DFT-PBEsol run on Bi2O2Se (I4/mmm) finished: V/N = 18.3 Å^3/atom; vs measured: volume 18.49 Å³/atom (diffraction)